DFT results

- Nb5P6 (P6_3/mcm, no. 193): SCAN electronic DOS in a window of about ±0.4 eV centered on the Fermi energy 0.473 states/eV per atom
- GeBiGaSe4 (I-4m2, no. 119): r²SCAN electronic DOS in a window of about ±0.2 eV centered on the Fermi energy 0.219 states/eV per atom
- HfCo5NiGe6 (Cmm2, no. 35), under an applied pressure of 5 GPa: r²SCAN length of lattice vector a 4.991 Å, lattice constant b 8.575 Å, c-axis lattice parameter 7.644 Å, crystal density 9.823 g cm⁻³, average nearest-neighbor distance 2.410 Å, minimum first-shell coordination distance d_min of Hf 2.598 Å
- beta-quartz SiO2: PBE0@PBE calculated band-gap energy 8.22 eV; vs measured: SiO2 (P3221): optical gap 8.5 eV (the onset of absorption, not the exciton's peak, at 80 K, by optical absorption, on a single crystal)
- 413 MAX phase Ti4AlN3, (0001)-plane biaxial strain: +2%: PET-MAD-S 1.6 (machine-learned potential) mean atomic volume 11.6 Å3/atom; vs measured: unstrained Ti4AlN3 (P63/mmc): volume 11.33 Å³/atom (diffraction)
- TaSbS5 (I4mm, no. 107): MACE-MPA-0 (machine-learned potential) (remark: without LO-TO splitting) highest Γ-point phonon frequency 443 1/cm
- CdSc2O4 (I-4, no. 82): PBE mean atomic volume 17.4 Å3/atom
- TiSn2S3Se3 (P3m1, no. 156): LDA (remark: doubtful: it includes the strain energy of another functional's geometry) heat of formation -0.68 eV per atom
- CoNiSi (F-43m, no. 216): PBEsol (remark: doubtful) magnetic moment 0.38 Bohr magnetons per atom
- RuCoPtAl3 (P4mm, no. 99): PBEsol electronic DOS in a window of about ±0.2 eV centered on the Fermi energy 0.365 states/eV per atom, spin polarization near EF 4.51 %, largest local spin magnetic moment μ_spin 0.237 Bohr magnetons
- wurtzite InN (P63mc), -1.5% uniaxial strain along [0001]: PBE average lateral strain 0.403 %
- NaLaTi2O6 (I-42m, no. 121): PBEsol mean atomic volume 11.4 Å3/atom
- MgCd2ZnSe4 (P3m1): PET-OMat-S+D3(BJ) (machine-learned potential) mean atomic volume 26.4 Å3/atom
- cotunnite-type CaF2, under an applied pressure of 2.5 GPa: PBEsol crystal density 3.640 g cm⁻³, average nearest-neighbor distance 2.288 Å, minimum pair distance r_min around Ca sites 2.262 Å; vs measured: CaF2 (cubic, Fm-3m) at ambient pressure: density 3.18 g/cm³ (293 K)
- MnFePtNi5 (Imma, no. 74): PBEsol mean atomic volume 11.4 Å3/atom
- Ge3Si3N8 (Pm, no. 6): HSE06@PBE calculated band-gap energy 4.82 eV
- CaAu2Si2 (I4/mmm): PBE ρ0 × λ (∥ c) 12.54 10⁻¹⁶ Ω m²
- Ti3NiSi4 (Pmc21), -1% biaxial strain in the (001) plane: PBE electronic DOS in a window of about ±0.4 eV centered on the Fermi energy 0.540 states/eV per atom, total energy per atom referenced to zero strain 1.719 meV/atom, average of the two in-plane principal stresses (tension taken as positive) -1.946 GPa
- GeSi7C8 (R3m, no. 160): PBEsol effective mass of electrons 0.45 m_0
- orthorhombic FeB4: PBEsol maximum first-shell B–neighbour separation r_max 2.110 Å
- RuNiSi2 (P2_1, no. 4): mBJ calculated band-gap energy 0.00 eV
- ZrSe2, sheet, on the lattice of VSe2: PBE average nearest-neighbor distance 2.643 Å, height difference Δz between the highest and lowest atoms 3.598 Å, mean distance d_avg of the 6 nearest atoms from the Zr site 2.643 Å
- SnGe (Pm, no. 6): PBEsol mean atomic volume 28.5 Å3/atom
- Co2ZrSi2 (I4/mmm, no. 139): PBEsol heat of formation -0.89 eV per atom
- TiGe3O8 (C2/m, no. 12), (010)-plane biaxial strain: +1%: PBEsol mean atomic volume 9.8 Å3/atom
- MnCoPt6 (P4mm, no. 99), uniaxial strain ε = +0.5% along [100]: PET-OMat-S (machine-learned potential) total energy per atom referenced to zero strain 0.155 meV/atom, uniaxial stress σ (positive in tension) 0.675 GPa
- cubic perovskite RbPbBr3, under an applied pressure of 4 GPa: PBEsol mean atomic volume 35.3 Å3/atom
- HfS2, sheet: r²SCAN electron affinity (EA) 5.03 eV
- HfZr2SnO8 (P-4m2, no. 115): PBEsol (remark: doubtful) directionally averaged hole effective mass (harmonic mean) 1.410 m_0
- Au3PdSn4 (P2/m): PBE electronic DOS in a window of about ±0.2 eV centered on the Fermi energy 0.343 states/eV per atom
- TaN (P-62m, no. 189), uniaxial strain ε = -0.8% along [0001]: PBE electronic DOS in a window of about ±0.2 eV centered on the Fermi energy 0.093 states/eV per atom
- Zr3N (R-3c, no. 167), (0001)-plane biaxial strain: -2.25%: r²SCAN mean atomic volume 17.8 Å3/atom